hexagonal Nb3Se4 (#176) by r2SCAN+SOC → calculated VBM–CBM gap 0.00 eV [experiment: band gap 0 eV (a metal, no gap)]
rhombohedral ordered Ga0.5Al0.5Sb (#160), -2.4% equibiaxial strain in (0001) by PET-OMAD-S (machine-learned potential) → mean atomic volume 27.8 A^3/atom
orthorhombic CsAsBr4 (#65) by DFT-r2SCAN → mean atomic volume 40.7 A^3/atom
rhombohedral Au4GaSb (#146) by WC → calculated VBM–CBM gap 0.00 eV
trigonal SnSSe (#156), +1.2% axial strain in the [1-100] direction by PBE+D3(BJ) → average electron effective mass 0.31 mₑ
rhombohedral Sc2InGaSe6 (#146), -1% equibiaxial strain in (0001) by DFT-PBEsol (remark: doubtful: the gap is so narrow that the bands may be inverted) → average electron effective mass 0.45 mₑ
tantalum nickel selenide (Ta2NiSe5), nanosheet, fixed Ta2NiS5 cell by DFT-PBEsol → average nearest-neighbor distance 2.441 Å, vertical distance between the top and bottom atoms 4.508 Å, first-shell ⟨d⟩ at the Se site 2.511 Å
hexagonal Ba3BPO7 (#186), -1.5% axial strain in the [0001] direction by PET-OMAD-S (machine-learned potential) → mean atomic volume 15.8 A^3/atom
trigonal Cu2AuCl3 (#164) by PBE+D3 (remark: doubtful) → D(E) averaged from about 0.2 eV below to about 0.2 eV above EF 0.277 states/eV per atom
orthorhombic Zr2GeSiO8 (#35) by PET-MAD-S 1.6 (machine-learned potential) → mean atomic volume 10.6 A^3/atom
Ti3Ni3Al2 (Pm), -2% uniaxial strain along [001] by DFT-PBEsol → a 5.092 Å, unit-cell parameter b 4.196 Å, c lattice constant 5.192 Å, theoretical density 5.893 g/cc, average nearest-neighbor distance 2.510 Å, smallest first-neighbour distance of titanium 2.503 Å
cubic BaTiO3 (Pm-3m), +1% uniaxial strain along [111] by PET-MAD-S 1.6 (machine-learned potential) → energy relative to the unstrained structure 1.169 meV atom⁻¹, σ_uniaxial (tensile > 0) 2.943 GPa
CrSSe, sheet, on the lattice of VSSe by DFT-PBEsol → magnetic moment 0.70 Bohr magnetons per atom
trigonal Zr2VCN2 (#156) by DFT-PBE → ΔEf -1.25 eV/atom
AgBiPCl, nanosheet, strained -1% along both in-plane axes by DFT (LDA) → min. optical phonon freq. at Γ (imag. as negative) 52.88 cm^-1
trigonal ordered Hg0.5Zn0.5S (#156) by TASK → harmonic mean of the directional hole effective masses 0.451 mₑ